compound & symmetry & case & theory & remark & result & experiment \\
\hline
Ni2B (nickel boride) & I4/mcm, No. 140 & +1% axial strain in the [001] direction & r2SCAN & - & density of states within about 0.2 eV of the Fermi level 0.574 states/eV per atom; energy relative to the unstrained cell 0.787 meV/atom; uniaxial stress, positive in tension 2.912 GPa & - \\
MnB2 (manganese boride) & P6/mmm, No. 191 & -1.2% axial strain in the [0001] direction & r2SCAN & - & density of states within about 0.4 eV of the Fermi level 0.141 states/eV per atom; largest spin moment on one atom 2.949 μB; orbital moment of the most magnetic element 0.005 μB; energy relative to the unstrained cell 1.057 meV/atom; uniaxial stress, positive in tension -3.665 GPa & unstrained MnB2 (P6/mmm): ordered moment = 2.6 μB (powder, for Mn, neutron diffraction) \\
Mg2ScMoO6 (magnesium scandium molybdenum oxide) & C2/m, No. 12 & - & PBEsol & - & energy of formation -2.6 eV per atom & - \\
ScTaRuIn & P4mm & - & PBEsol+DMFT & - & computed band gap 0.0 eV & - \\
intermetallic W2Ir4CuNi & P4/nmm, No. 129 & biaxially strained by +3% in the (001) plane & r2SCAN & - & lattice constant a 4.008 Å; lattice constant c 14.20 Å; density 18.32 g/cm³; mean distance to the nearest neighbour 2.675 Å; shortest distance from Ni to its first shell of neighbours 2.675 Å; longest distance from Ni to its first shell of neighbours 2.834 Å & - \\
C6H3I2NSe3 & P-1, No. 2 & - & TASK & doubtful & mean electron mass 1.84 electron masses & - \\
VS2 (vanadium sulfide) & Pa-3, No. 205 & - & OFR2 & - & net moment 1.0 μB per atom & - \\
CdHgZn4S6 (cadmium mercury zinc sulfide) & P3m1, No. 156 & - & MACE-MPA-0+D3(BJ) (machine-learned potential) & - & lowest optical phonon at the zone centre (negative if imaginary) 20.39 cm⁻¹ & - \\
intermetallic Fe10InSn & C2/m, No. 12 & - & SevenNet-l3i5 (machine-learned potential) & without LO-TO splitting & top optical phonon 266 cm⁻¹ & - \\
Ba2TiNbO6 (barium titanium niobium oxide) & P4/mmm, No. 123 & - & AM05 & - & volume 13 Å³ per atom & - \\
MoAs2 & C2/m & - & r2SCAN & - & volume 17 Å³ per atom & MoAs2 (C2): volume = 16.77 Å³/atom (diffraction) \\
intermetallic Fe5PdNi6 & Cmmm, No. 65 & - & EAM (force field) & - & volume 12 Å³ per atom & - \\
fluorite-type PtSn2 & - & - & AM05 & - & volume 22 Å³ per atom & volume = 22.25 Å³/atom (diffraction) \\
Ca3Al3Si2NbO14 & P321 & - & r2SCAN & - & lattice constant a 8.017 Å; lattice constant c 4.917 Å; density 3.484 g/cm³; mean distance to the nearest neighbour 1.792 Å & - \\
Ca2MgRu2 & Immm & - & r2SCAN & - & density of states within about 0.2 eV of the Fermi level 0.316 states/eV per atom; shear modulus (Hill average) 32.43 GPa; Young's modulus (Hill average) 85.04 GPa; Poisson's ratio (Hill average) 0.311; longitudinal speed of sound in a polycrystal 5.039 km/s; transverse speed of sound in a polycrystal 2.639 km/s & - \\
ordered LaZnIn0.25Ga0.75 & Pm, No. 6 & - & HISS & - & computed band gap 0.0 eV & - \\
C18H22P2O4 & P-1 & - & HSE06+D3 & - & computed smallest direct gap 4.188 eV & - \\
SrBi2O6 (strontium bismuth oxide) & P-31m, No. 162 & under 7.5 GPa pressure & HSE06 & - & change in volume -8.052 % & - \\
intermetallic Y2AgCd & P4/mmm, No. 123 & biaxially strained by +1.2% in the (001) plane & mBEEF & - & volume 25 Å³ per atom & - \\
PbFe4As10O22 & P-1 & +1% biaxial strain in the (001) plane, other dimensions held & r2SCAN+rVV10 & not the ground state & mean distance to the nearest neighbour 1.820 Å; shortest distance from Pb to its first shell of neighbours 2.519 Å; longest distance from Pb to its first shell of neighbours 2.940 Å & - \\
PdTe2 & Pa-3 & at 4 GPa & PBEsol & - & volume 23 Å³ per atom & PdTe2 (P-3m1) at ambient pressure: volume = 23.90 Å³/atom (113 K, diffraction) \\
WS2 (tungsten sulfide) & R-3m, No. 166 & - & optB88-vdW & - & density of states within about 0.2 eV of the Fermi level 0.400 states/eV per atom; mean Fermi velocity 4.430 10⁵ m/s & - \\
SrAgPb & P-62m & - & HSE06 & - & density of states within about 0.2 eV of the Fermi level 0.375 states/eV per atom & - \\
Ge2Bi2Se5 & - & two-dimensional structure, biaxial in-plane strain ε = +1% & PBEsol & - & hole mass (harmonic mean over directions) 0.776 m_e; energy relative to the unstrained cell 1.326 meV/atom; mean in-plane stress, positive in tension 1.540 N/m & - \\